First-principles data

* Rh5Hf4Sc (P4/mmm, no. 123): HSE06 calculated bandgap energy 0.0 eV
* FeZr3N (Cmcm, no. 63), (110) surface, 12.5 Å thin film: r2SCAN+rVV10 calculated bandgap energy 0.0 eV
* Al4Co5Ta (P4/mmm, no. 123), (101) surface, 8.2 Å thin film: optB86b-vdW calculated bandgap energy 0.0 eV
* Sc3P2 (Pnma, no. 62): PBEsol calculated bandgap energy 0.0 eV
* NbHfBa2O6 (Fm-3m, no. 225): HSE03 calculated bandgap energy 0.0 eV
* IrCaSr2 (Pnma, no. 62): HSE06 calculated bandgap energy 0.0 eV
* ZrSnS3 (Pnma, no. 62), (010) surface, 3.7 Å thin film: PBEsol calculated bandgap energy 1.9 eV; vs measured: bulk ZrSnS3 (Pnma): band gap 1.21 eV (powder, optical measurement)
* YFePdSi2 (I-4m2): HSE06 calculated bandgap energy 0.0 eV
* Cu4Ac4O4SeS3 (I4mm, no. 107): HSEsol calculated bandgap energy 2.6 eV
* In3AuZr4 (P4/mmm, no. 123), (110) surface, 6.6 Å thin film: HSE06 calculated bandgap energy 0.0 eV
* CaCu2GeS4 (I-42m), (100) surface, 11.6 Å film: r²SCAN calculated bandgap energy 1.6 eV
* ordered Mg0.2Cd0.8Se (Cm, no. 8): HSE06 calculated bandgap energy 1.8 eV
* LiC2HO2 (P-1), (010) surface, 14.1 Å film: HSE06 calculated bandgap energy 4.6 eV
* AlCu2Ba, thin (11-20)-oriented layer, ~13 Å thick, indexed on the ordered crystal's axes, outermost Ba replaced by Ca: HSE06 calculated bandgap energy 0.0 eV
* Hg2MgSSe2 (Cmc2_1, no. 36), (100) surface, 12.7 Å thin film: HSE12 calculated bandgap energy 2.3 eV
* ordered Ba0.5Ca0.5Mg2Bi2 (Cmmm, no. 65): HSE06 calculated bandgap energy 0.2 eV
* PdV4 (Fmmm, no. 69): PBEsol calculated bandgap energy 0.0 eV
* IrCs4O4 (C2/m, no. 12): HSE06 calculated bandgap energy 2.1 eV
* SnPd2Y (P6_3/mmc, no. 194): r²SCAN calculated bandgap energy 0.0 eV; vs measured: SnPd2Y (D0_3 (BiF3 type), Fm-3m): band gap 0 eV (a metal, no gap)
* Ni7Nb6 (R-3m, no. 166), (10-11) surface, 8.2 Å thin film: HSE06 calculated bandgap energy 0.0 eV
* Nb2Ti2CN3 (P4/mmm, no. 123), (110) surface, 10.8 Å thin film: PBEsol calculated bandgap energy 0.0 eV
* AcBr2I (Cmcm, no. 63), (010) surface, 12.2 Å thin film: r²SCAN calculated bandgap energy 3.4 eV
* Pd4Ge4SeS3 (P1): mBJ calculated bandgap energy 0.2 eV
* MoSnS3Se (C2/m, no. 12), 2D sheet, number of layers: 2: LDA calculated bandgap energy 0.0 eV